Computed values

We ran DFT (PBE) on V6Ni16P7 (space group Fm-3m, cubic) and found that its maximum spin magnetic moment on a single atom is 1.080 μ_B.
When EuAlF4Cl (space group Pmmn, orthorhombic) is calculated with PBE+U, the maximum spin magnetic moment on a single atom is 6.740 μ_B.
Measurements on BiNiO3 (P-1) find an ordered moment of 1.76 μB (for Ni, 5 K, neutron powder diffraction). When BiNiO3 (space group R3c, rhombohedral) is calculated with revPBE, the maximum spin magnetic moment on a single atom is 0.671 μ_B.
We ran DFT (PBE) on V2FeB2 (space group Pmc21, orthorhombic) and found that its maximum spin magnetic moment on a single atom is 1.520 μ_B.